How well do first-principles methods describe orthorhombic perovskite SmScO3?

Volume. Calculations give 12.68 Å³/atom with r2SCAN meta-GGA, 12.64 Å³/atom with HSE06 hybrid DFT, 13.18 Å³/atom with revPBE, 12.13 Å³/atom with DFT-LDA, 12.98 Å³/atom with B3LYP, 12.93 Å³/atom with DFT (PBE), 12.31 Å³/atom with HSE06+D3, 12.66 Å³/atom with optB86b-vdW, 12.64 Å³/atom with PBE0, 13 Å³/atom with LAK, 12.44 Å³/atom with DFT (PBEsol), 12.59 Å³/atom with SCAN, 12.57 Å³/atom with r2SCAN+rVV10 and 12.52 Å³/atom with AM05. Experiment gives 12.70 Å³/atom (diffraction).

Static dielectric constant. Calculations give 25 with DFT (PBEsol), 27.6 with DFT (PBE), 29.2 with BLYP, 30.5 with RPBE, 23.4 with HSE06 hybrid DFT, 23.1 with r2SCAN+D3, 21.8 with HSEsol, 23.8 with r2SCAN meta-GGA, 23.5 with DFT-LDA, 25.5 with revPBE+D3, 23.4 with r2SCAN+D4, 22.8 with r2SCANh, 21.4 with HSE06+D3 and 23.2 with PBE0. Experiment gives 24 (capacitance at room temperature) and 18 (perovskite, single crystal).

Highest zone-center phonon (calculated without LO-TO splitting). Calculations give 668 cm⁻¹ with r2SCAN meta-GGA and 674 cm⁻¹ with PBE0. Experiment gives 665 cm⁻¹ (295 K, polarized Raman).